Simulation summary

We ran r²SCAN+rVV10 on CaYbSi (calcium ytterbium silicide) (F-43m) and found that its density is 4.60 g/cc, its E_hull (compound itself excluded from the hull) is 63 meV per atom and its cohesive energy (E_coh) is 3.62 eV/atom.

When chalcopyrite GaCuS2 is calculated with r²SCAN+rVV10, the E_f is -0.71 eV/atom.

When VCoB3 (Cmcm) is calculated with r²SCAN, from the Fermi surface, the average Drude plasma frequency is 3.63 eV.

When Sr15LaBi12Br4 (strontium lanthanum bismuth bromide) (Im-3m) is calculated with r²SCAN+rVV10, the transparency bandwidth above the lowest plasmon energy is 0.00 eV, the width of the photon-energy range with indefinite permittivity is 0.00 eV, the C* (CIE L*C*h) is 12, the lightness in CIE L*a*b* colour space is 47, the color coordinate a* is -1 and the CIELAB yellow-blue coordinate b* is -12.

When Al2O3 (aluminum oxide) (Cm) is calculated with r²SCAN, the density is 3.35 g/cc, the E_hull (compound itself excluded from the hull) is 41 meV per atom and the cohesive energy (E_coh) is 6.41 eV/atom. In experiments on Al2O3 (rhombohedral, R-3c), the cohesive energy is 6.38 eV per atom (atomization enthalpy at 298 K, thermochemical cycle). In experiments on Al2O3 (sapphire, R-3c), the density is 3.98 g/cm³ (293 K).

We ran r²SCAN on Li5MgHf18N24 (lithium magnesium hafnium nitride) (P-3m1) and found that its E_f is -1.80 eV/atom.

We ran r²SCAN on intermetallic Sm9Ga4 (I4/m) and found that its shear elastic modulus is 26 GPa and its modulus of elasticity in tension is 66 GPa.

When Ge2SiAs (R-3) is calculated with r²SCAN+D4, the bulk modulus B is 62 GPa.

When the (001) surface of MgAuAl (P4/nmm) is calculated with r²SCAN, the surface energy γ is 0.79 J m-2.

We ran r²SCAN+rVV10 on Cs2Te2S (P2_1) and found that its pressure derivative of the average refractive index (dn/dP) is 157.78 10⁻³ per GPa, its stress-optical constant C_max is 178.1 per TPa, its maximum acousto-optical figure of merit n⁶p²/(ρv³) for longitudinal sound waves is 896.19 10⁻¹⁵ s³/kg and its maximum n⁷p²/(ρv) for Brillouin scattering is 12879.4 10⁻⁹ m² s/kg.

When half-Heusler SnCoTa (temperature: 300) is calculated with r²SCAN+rVV10, the c-axis phonon thermal conductivity κ_ph at room temperature (Boltzmann transport equation, r²SCAN meta-GGA) is 24.61 W/(m·K). Experiment gives it a thermal conductivity of 5.7 W/(m K) (300 K, less the electrons' part).

When intermetallic Fe2IrAu5 (P4/mmm) is calculated with r²SCAN, the shear elastic modulus is 42 GPa and the modulus of elasticity in tension is 117 GPa.